compound & symmetry & system & functional & remark & result & lab value \\
\hline
NiAs-type nickel(II) telluride & - & +1% biaxial strain in the (0001) plane, other dimensions held & PW91 & without LO-TO splitting & top optical phonon 167 cm-1 & - \\
NbMoSe$_3$Te & No. 156 & - & PBE+D3(BJ) & - & volume 21.5 Å³/atom & - \\
HfZrN2 & C2/m & +2.4% biaxial strain in the (010) plane, other dimensions held & GGA-PBE & - & density of states within about 0.2 eV of the Fermi level 0.319 states/eV per atom & - \\
TiWCB & R3m & - & GGA-PBEsol & - & theoretical band gap 0.00 eV & - \\
NaCrSe2 & C2/m & at 3 GPa & GGA-PBEsol & not the ground state & net moment 0.00 μB/atom & NaCrSe2 (R-3m) at ambient pressure: saturation moment per atom 0.75 μB (single crystal, in a saturating field, 2 K, SQUID magnetometry) \\
Mg$_2$ScGa$_3$O$_8$ & No. 8 & - & GGA-PBE & doubtful & hole mass (harmonic mean over directions) 1.937 m_e & - \\
Mg$_2$CdZnO$_4$ & No. 156 & - & GGA-PBE & - & mean electron mass 0.24 m_e & - \\
scheelite lanthanum niobate & - & +3% shear strain between [110] and [001] & CHGNet 0.3.0 (machine-learned potential) & - & energy relative to the unstrained cell 0.175 meV/atom; shear stress 0.378 GPa & - \\
L12 ScGa$_3$ & No. 221 & - & GGA-PBE & - & density of states within about 0.2 eV of the Fermi level 0.438 states/eV per atom; shear modulus (Hill average) 36.82 GPa; Young's modulus (Hill average) 94.61 GPa; elastic constant C11 127.1 GPa; elastic constant C12 46.38 GPa; elastic constant C44 34.63 GPa & - \\
Ca$_5$Cl$_2$Br$_8$ & No. 85 & on the lattice of Sr5Cl2Br8 & GGA-PBEsol & - & theoretical band gap 4.11 eV & - \\
Ag$_3$AuCu$_2$Sn$_2$ & No. 38 & -2.25% biaxial strain in the (001) plane & rSCAN & - & volume 17.2 Å³/atom & - \\
CoAuSn8 & C222 & - & SevenNet-l3i5 (machine-learned potential) & - & volume 24.5 Å³/atom & - \\
Mg$_5$In$_2$ & No. 12 & +1% biaxial strain in the (100) plane & GGA-PBEsol & - & longest distance from Mg to its first shell of neighbours 3.818 Å; strain normal to the (100) plane -0.885 % & - \\
SnPbSSe & - & two-dimensional crystal, +1.5% biaxial strain in its plane & DFT-LDA & - & hole mass (harmonic mean over directions) 0.185 m_e; energy relative to the unstrained cell 4.784 meV/atom; mean in-plane stress, positive in tension 1.243 N/m & - \\
cubic tungsten(VI) oxide & - & - & revTPSS & - & lowest optical phonon at the zone centre (negative if imaginary) -278.8 cm⁻¹ & - \\
α-iron(III) oxide & - & +4.5% biaxial strain in the (0001) plane & GGA-PBE & - & net moment 0.00 μB/atom & unstrained Fe2O3 (α (hematite), R-3c): saturation moment per atom 0.002 μB (in a saturating field, along perpendicular to [111], weak ferromagnetic moment of canted antiferromagnet) \\